DFT results

| formula | space group | system | functional | remark | result | measured |
|---|---|---|---|---|---|---|
| ClLuO4Sb2 | P4/mmm | - | MS0 | - | CBM effective mass 0.27 m_0 | - |
| Ba2AuAs | R3m | - | PBEsol | - | C<sub>33</sub> 43.57 GPa; C<sub>44</sub> 15.69 GPa; Hill-averaged Poisson ratio 0.297; longitudinal wave velocity of the polycrystalline aggregate 2.682 km/s; polycrystalline shear wave velocity 1.440 km/s; θ<sub>D</sub>^el 144.6 K | - |
| orthorhombic Cs<sub>2</sub>ZnI<sub>3</sub>Cl | Immm | - | HLE17 | - | calculated energy gap 2.2 eV | - |
| orthorhombic CO<sub>2</sub> (carbon dioxide) | Pnma | external pressure of 2 GPa | rVV10 | - | volume per atom 12 Å^3/atom | CO2 (Pa-3) at ambient pressure: volume 14.82 Å³/atom (150 K, diffraction) |
| orthorhombic Al<sub>2</sub>BP<sub>3</sub> | Imm2 | - | PBEsol | - | lattice parameter a 3.584 Å; length of lattice vector b 10.94 Å; lattice parameter c 5.248 Å; mass density 2.546 g cm⁻³; mean NN distance 2.113 Å; min. Al–1NN distance 2.331 Å | - |
| rhombohedral BiSc<sub>3</sub>S<sub>2</sub>Te<sub>4</sub> | R3m | - | LDA | - | volume per atom 27 Å^3/atom | - |
| hexagonal zinc telluride | P6<sub>3</sub>mc | - | HSE06 | - | calculated energy gap 2.3 eV | ZnTe (P63mc): band gap 2.3 eV (nanostructure, micro-photoluminescence of single nanowires at room temperature) |
| tetragonal ordered CdSn<sub>0.5</sub>Si<sub>0.5</sub>P<sub>2</sub> | I-4 | -1.2% (110) biaxial strain | HSE06 | - | calculated energy gap 2.0 eV | - |
| cubic Ti<sub>2</sub>MoIr | Fm-3m | - | PBEsol | - | bulk modulus B<sub>0</sub> 227 GPa | - |
| W | P6/mmm | - | r2SCAN | - | frequency of the lowest Γ-point optical mode (negative values denote imaginary frequencies) -226.5 1/cm | - |
| orthorhombic ordered Hg<sub>0.6</sub>Zn<sub>0.4</sub>Te | Imm2 | - | r2SCAN | without LO-TO splitting | highest phonon wavenumber at q = 0 (without LO–TO splitting) 174 1/cm | - |
| Ti<sub>2</sub>InN MAX phase | - | - | HSE06 | - | volume per atom 14 Å^3/atom | - |
| monoclinic ordered Zn<sub>0.5</sub>Hg<sub>0.5</sub>O | C2/c | (001) in-plane biaxial strain of -4.5%, no out-of-plane cell relaxation | LAK | - | calculated E<sub>g</sub> (direct) 1.675 eV | - |
| AgCu2I4 | P-42m | +1.2% biaxial strain in the (001) plane | GFN1-xTB (tight binding) | without LO-TO splitting | highest phonon wavenumber at q = 0 (without LO–TO splitting) 189 1/cm | - |
| tetragonal Zr<sub>2</sub>AgSi | P4/mmm | - | OFR2 | - | E<sub>f</sub> -0.3 eV/atom | - |
| monoclinic Sr<sub>2</sub>LaTaO<sub>6</sub> | C2/m | - | optB88-vdW | - | volume per atom 15 Å^3/atom | - |
| YGaCO | R-3m | -4.5% uniaxial strain along [1-100], other dimensions held | r2SCAN | - | strain energy 29.05 meV per atom; uniaxial stress σ (positive in tension) -15.72 GPa | - |
| monoclinic Ba<sub>3</sub>SiSe<sub>2</sub>S<sub>2</sub>O | Cm | - | AK13 | doubtful | CBM effective mass 1.00 m_0 | - |
| L12 Au<sub>3</sub>Li | - | - | MACE-MPA-0 (machine-learned potential) | - | E<sub>f</sub> -0.4 eV/atom | - |
| tetragonal MoRhAl | I4mm | - | HSEsol | - | volume per atom 14 Å^3/atom | - |
| trigonal In<sub>3</sub>Sn<sub>2</sub> | P-3m1 | - | HSE03 | - | volume per atom 29 Å^3/atom | - |
| rhombohedral NbV<sub>2</sub>C<sub>2</sub> | R-3m | - | OFR2 | - | volume per atom 11 Å^3/atom | - |
| tetragonal TiGeO<sub>4</sub> | I-4m2 | - | MACE-MPA-0 (machine-learned potential) | - | volume per atom 11 Å^3/atom | - |
| rhombohedral CsK<sub>2</sub>BiF<sub>6</sub> | R3 | - | r²SCAN+D3(BJ)-ATM | - | volume per atom 21 Å^3/atom | - |
| orthorhombic Sr<sub>2</sub>IrRuFe<sub>2</sub>Sn<sub>4</sub> | C222 | lattice parameters set to Sr<sub>2</sub>IrRuFe<sub>2</sub>Ge<sub>4</sub> values | PET-OMat-S (machine-learned potential) | - | frequency of the lowest Γ-point optical mode (negative values denote imaginary frequencies) -38.07 1/cm | - |
| cubic InZnF<sub>3</sub> | Pm-3m | - | vdW-DF-cx | - | frequency of the lowest Γ-point optical mode (negative values denote imaginary frequencies) 71.07 1/cm | - |
| tetragonal KSr<sub>2</sub>NSe | P4/mmm | - | PET-OMAD-S (machine-learned potential) | - | E<sub>f</sub> -0.9 eV/atom | - |
| cubic YPdP | F-43m | - | evGW0@r²SCAN | - | calculated energy gap 1.0 eV | - |
| alpha-boron | R-3m | - | r²SCAN+D4 | - | volume per atom 7 Å^3/atom | volume 7.32 Å³/atom (diffraction) |
| tetragonal RuIr<sub>2</sub> | I4/mmm | - | HSE06 | - | calculated energy gap 0.0 eV | - |
| Ca2La4In2SO | I4/mmm | - | MACE-MPA-0 (machine-learned potential) | - | bulk modulus B<sub>0</sub> 52 GPa | - |
| monoclinic Ba<sub>2</sub>LaZrO<sub>6</sub> | C2/m | - | HSE06 | - | θ<sub>D</sub>^el 359.9 K | - |